[DFT (r2SCAN)] TmCuW2O8 (P2/c): volume = 12 Å3/atom [experiment: volume = 12.11 Å³/atom (diffraction)]
[DFT (r2SCAN)] ordered MgSn0.5Ge0.5P2 (I-4, No. 82): volume = 23 Å3/atom
[r2SCAN+rVV10] beta-InSe: volume = 30 Å3/atom
[DFT (r2SCAN)] Co16Si15Bi (Fm-3m, No. 225): volume = 11 Å3/atom
[r2SCAN+rVV10] BaCaBi3 (Imm2, No. 44): volume = 35 Å3/atom
[DFT (r2SCAN)] CuGa (Pnma, No. 62): volume = 14 Å3/atom
[DFT (r2SCAN)] Y3BiRu4O14 (R-3m): volume = 12 Å3/atom
[DFT (r2SCAN)] HoGeSi (Cmcm, No. 63): volume = 20 Å3/atom
[DFT (r2SCAN)] LiAl31 (Pm-3m, No. 221): volume = 16 Å3/atom
[hybrid DFT (HSE06)] Ba24ZrSn7O40 (I-4m2, No. 119): volume = 18 Å3/atom
[r2SCAN+rVV10] CeB4 (P4/mbm, No. 127): volume = 10 Å3/atom [experiment: volume = 10.62 Å³/atom (diffraction)]
[DFT (r2SCAN)] Cd16RuSi15N32 (P1, No. 1): volume = 12 Å3/atom
[r2SCAN+rVV10] Sr3GaGe3 (Imm2, No. 44): volume = 27 Å3/atom
[DFT (r2SCAN)] K2HgSnTe4 (I-42m, No. 121): volume = 35 Å3/atom
[DFT (r2SCAN)] U2Co3Si (P63/mmc, No. 194): volume = 14 Å3/atom
[r2SCAN+rVV10] stibnite Sb2S3 (Pnma): volume = 25 Å3/atom [experiment: volume = 24.22 Å³/atom (128 K, diffraction)]
[DFT (r2SCAN)] Hf3SnO8 (P-1): volume = 12 Å3/atom
[DFT (r2SCAN)] Mn2Fe3Al4 (P-3m1, No. 164): volume = 13 Å3/atom
[DFT (r2SCAN)] CePt2Si2 (P4/nmm, No. 129): volume = 18 Å3/atom
[r2SCAN+rVV10] KGa3Ge (I4mm, No. 107): volume = 21 Å3/atom
[r2SCAN+rVV10] Na3ScBr6 (P-31c): volume = 29 Å3/atom [experiment: volume = 29.78 Å³/atom (diffraction)]
[r2SCAN+rVV10] Ga4GeSb2Te (I-42m): volume = 27 Å3/atom
[r2SCAN+rVV10] TlInS2-II: volume = 24 Å3/atom [experiment: volume = 23.39 Å³/atom (diffraction)]
[r2SCAN+rVV10] rorisite (CaClF): volume = 17 Å3/atom [experiment: volume = 17.23 Å³/atom (diffraction)]